BaLa3Ni2O8 (space group Amm2) by r2SCAN+U => ∂Eg/∂p 2.0 meV/GPa, calculated volumetric deformation potential of the energy gap -0.30 eV, calculated change in the smallest direct energy gap per unit volumetric strain -0.30 eV, relative change in magnetic moment per unit volumetric strain, (dM/M)/(dV/V) 0.37, K 150 GPa
beta-Cu2V2O7 (space group C2/c) by r2SCAN meta-GGA => ∂Eg/∂p -37.9 meV/GPa, calculated volumetric deformation potential of the energy gap 2.62 eV, calculated change in the smallest direct energy gap per unit volumetric strain 2.78 eV, relative change in magnetic moment per unit volumetric strain, (dM/M)/(dV/V) -0.01, K 69.1 GPa [observed: bulk modulus 53.9 GPa (single crystal, single-crystal X-ray diffraction in helium)]
RuSeS (space group #31) by r2SCAN meta-GGA => ∂Eg/∂p 3.7 meV/GPa, calculated volumetric deformation potential of the energy gap -0.56 eV, calculated change in the smallest direct energy gap per unit volumetric strain -1.17 eV, K 154 GPa
NiInGaO₄ (space group #74) by r2SCAN+U => ∂Eg/∂p 25.5 meV/GPa, calculated volumetric deformation potential of the energy gap -4.83 eV, calculated change in the smallest direct energy gap per unit volumetric strain -4.83 eV, relative change in magnetic moment per unit volumetric strain, (dM/M)/(dV/V) 0.02, K 189 GPa
HTeO₃ (space group #33) by r2SCAN+rVV10 => ∂Eg/∂p 16.6 meV/GPa, calculated volumetric deformation potential of the energy gap -0.81 eV, calculated change in the smallest direct energy gap per unit volumetric strain -0.88 eV, K 48.5 GPa
CdBr2 (space group P63mc) by r2SCAN+rVV10 => ∂Eg/∂p 3.8 meV/GPa, calculated volumetric deformation potential of the energy gap -0.07 eV, calculated change in the smallest direct energy gap per unit volumetric strain -0.07 eV, K 19.3 GPa
Y₂MnFeO₆ (space group #14) by r2SCAN+U => ∂Eg/∂p -15.4 meV/GPa, calculated volumetric deformation potential of the energy gap 2.75 eV, relative change in magnetic moment per unit volumetric strain, (dM/M)/(dV/V) 0.26, K 179 GPa
Ba₂CaO₂F₂ (space group #139) by r2SCAN meta-GGA => ∂Eg/∂p 22.0 meV/GPa, calculated volumetric deformation potential of the energy gap -1.54 eV, calculated change in the smallest direct energy gap per unit volumetric strain -1.53 eV, K 70.3 GPa
C₅H₁₀ (space group #14) by r2SCAN+rVV10 => ∂Eg/∂p 218 meV/GPa, calculated volumetric deformation potential of the energy gap -2.16 eV, calculated change in the smallest direct energy gap per unit volumetric strain -2.66 eV, K 9.9 GPa
LaAgOS (space group #129) by r2SCAN meta-GGA => ∂Eg/∂p 25.5 meV/GPa, calculated volumetric deformation potential of the energy gap -1.97 eV, calculated change in the smallest direct energy gap per unit volumetric strain -1.97 eV, K 77.2 GPa
hexagonal CsMnF₃ (space group #194) by r2SCAN+U => ∂Eg/∂p 45.1 meV/GPa, calculated volumetric deformation potential of the energy gap -2.52 eV, calculated change in the smallest direct energy gap per unit volumetric strain -2.53 eV, relative change in magnetic moment per unit volumetric strain, (dM/M)/(dV/V) 0.06, K 55.8 GPa
La₅O₂NS₄ (space group #12) by r2SCAN meta-GGA => ∂Eg/∂p -10.5 meV/GPa, calculated volumetric deformation potential of the energy gap 0.84 eV, calculated change in the smallest direct energy gap per unit volumetric strain 0.96 eV, K 80.5 GPa
K₅Te₃ (space group #87) by r2SCAN+rVV10 => ∂Eg/∂p -78.7 meV/GPa, calculated volumetric deformation potential of the energy gap 1.42 eV, calculated change in the smallest direct energy gap per unit volumetric strain 1.01 eV, K 18.0 GPa
BaMn₂FeSi₂O₉ (space group #5) by r2SCAN+U => ∂Eg/∂p -14.1 meV/GPa, calculated volumetric deformation potential of the energy gap 1.47 eV, calculated change in the smallest direct energy gap per unit volumetric strain 1.39 eV, relative change in magnetic moment per unit volumetric strain, (dM/M)/(dV/V) 0.05, K 105 GPa
EuGeS₃ (space group #2) by r2SCAN+rVV10 => ∂Eg/∂p -40.5 meV/GPa, calculated volumetric deformation potential of the energy gap 1.34 eV, calculated change in the smallest direct energy gap per unit volumetric strain 1.17 eV, relative change in magnetic moment per unit volumetric strain, (dM/M)/(dV/V) 0.01, K 33.1 GPa
Cu₂ZrTeSe₂ (space group #12) by r2SCAN meta-GGA => ∂Eg/∂p -40.6 meV/GPa, calculated volumetric deformation potential of the energy gap 2.17 eV, calculated change in the smallest direct energy gap per unit volumetric strain 1.53 eV, K 53.4 GPa
C₁₂H₉BrClN₃O₃ (space group #9) by r2SCAN+rVV10 => ∂Eg/∂p -107 meV/GPa, calculated volumetric deformation potential of the energy gap 1.50 eV, calculated change in the smallest direct energy gap per unit volumetric strain 1.50 eV, K 14.0 GPa
YAuSnSeS₂ (space group #63) by r2SCAN+rVV10 => ∂Eg/∂p -133 meV/GPa, calculated volumetric deformation potential of the energy gap 5.96 eV, calculated change in the smallest direct energy gap per unit volumetric strain 3.33 eV, K 44.9 GPa
KCdZn₂(BO₃)₂F (space group #163) by r2SCAN meta-GGA => ∂Eg/∂p 44.0 meV/GPa, calculated volumetric deformation potential of the energy gap -3.59 eV, calculated change in the smallest direct energy gap per unit volumetric strain -2.36 eV, K 81.7 GPa
β-SrCN₂ by r2SCAN meta-GGA => ∂Eg/∂p 45.4 meV/GPa, calculated volumetric deformation potential of the energy gap -2.70 eV, calculated change in the smallest direct energy gap per unit volumetric strain -3.50 eV, K 59.5 GPa
layered LiCrO₂ by r2SCAN+U => ∂Eg/∂p 6.3 meV/GPa, calculated volumetric deformation potential of the energy gap -0.86 eV, calculated change in the smallest direct energy gap per unit volumetric strain -1.09 eV, relative change in magnetic moment per unit volumetric strain, (dM/M)/(dV/V) 0.17, K 136 GPa [observed: bulk modulus 161 GPa]
Na₄AgBr₅ (space group #71) by r2SCAN+rVV10 => ∂Eg/∂p 39.5 meV/GPa, calculated volumetric deformation potential of the energy gap -1.11 eV, calculated change in the smallest direct energy gap per unit volumetric strain -2.19 eV, K 28.1 GPa
demicheleite-(Cl) (BiSCl) (space group Pnma) by r2SCAN+rVV10 => ∂Eg/∂p -74.8 meV/GPa, calculated volumetric deformation potential of the energy gap 1.84 eV, calculated change in the smallest direct energy gap per unit volumetric strain 1.70 eV, K 24.5 GPa
Mg₂InMoO₆ (space group #1) by r2SCAN+U => ∂Eg/∂p -4.0 meV/GPa, calculated volumetric deformation potential of the energy gap 0.64 eV, calculated change in the smallest direct energy gap per unit volumetric strain 0.87 eV, relative change in magnetic moment per unit volumetric strain, (dM/M)/(dV/V) 0.26, K 162 GPa